Computed values

Within PBEsol, Sr2BN2Br (R-3m) (-1% biaxial strain in the (0001) plane) is found to have a calculated E_gap of 2.46 eV.
NaLiNb2O6 (R3) (at 6 GPa) was studied in PBE0@PBE, where its calculated E_gap equals 5.84 eV.
Within HSE06@PBE, TaNbO5 (Pm, no. 6) (under biaxial strain of +1% in the (001) plane) is found to have a calculated E_gap of 3.47 eV.
ordered Cd0.5Zn0.5Se (R3m, no. 160) (under biaxial strain of +1.5% in the (0001) plane) was studied in PW91, where its calculated E_gap equals 0.72 eV. Experimentally, unstrained Cd0.5Zn0.5Se (alloy, F-43m) has a band gap of 2.1 eV (experimental value quoted from Adachi's 2009 compilation).
Within PBEsol, HgGeSe2 (Pmn2_1, no. 31) (under biaxial strain of -2.4% in the (001) plane) (remark: doubtful) is found to have a calculated E_gap of 0.00 eV.
Within r2SCAN0, YScAlN3 (P3m1, no. 156) (under biaxial strain of +1.5% in the (0001) plane) is found to have a calculated E_gap of 2.36 eV.
Within LDA, rock-salt CdS is found to have a calculated E_gap of 0.00 eV. Experimentally, CdS (phase not stated) has a band gap of 2.4 eV (direct, bulk).
A nanosheet of CrOCl was studied in HSE06, where its calculated E_gap equals 3.45 eV.
Within r2SCAN, LiCuCl2 (Pmn2_1, no. 31) is found to have a calculated E_gap of 2.06 eV.
Within PBE+D3(BJ), ordered W0.5Mo0.5Se2 (P-6m2, no. 187) (under biaxial strain of +3% in the (0001) plane) is found to have a calculated E_gap of 0.59 eV. As measured, W0.5Mo0.5Se2 (monolayer, P63/mmc) has an optical gap of 1.63 eV (monolayer, 12 K, photoluminescence).
Within HSE03, defect chalcopyrite CdGa2S4 (I-4, no. 82) is found to have a calculated E_gap of 2.98 eV. In experiments on it, the band gap is 3.44 eV (298 K, direct; nature of gap disputed, absorption).
NiAs-type MnSe (P6_3/mmc, no. 194) was studied in HSE06, where its calculated E_gap equals 1.85 eV. When MnSe (NaCl type, Fm-3m) is measured, the band gap is 2.5 eV.
Within HSE06+D3(BJ), RbAu (Pm-3m, no. 221) is found to have a calculated E_gap of 0.21 eV.
Mg2ZnO3 (P-3m1, no. 164) (+2% strain along the [0001] axis, no transverse cell relaxation) was studied in PBE, where its calculated E_gap equals 2.71 eV.
Within LDA, Ruddlesden-Popper Sr2TiO4 (under biaxial strain of -1.5% in the (100) plane) is found to have a calculated E_gap of 1.97 eV. In experiments on unstrained Sr2TiO4 (I4/mmm), the band gap is 3.52 eV (powder, 295 K, diffuse reflectance).
AgBiI4 (Imma) (+3% shear strain between [100] and [001]) was studied in PBE0@PBE, where its calculated E_gap equals 2.68 eV. In the lab, unstrained AgBiI4 (rudorffite, hexagonal setting, R-3m) shows a band gap of 1.72 eV (powder, UV-vis diffuse reflectance).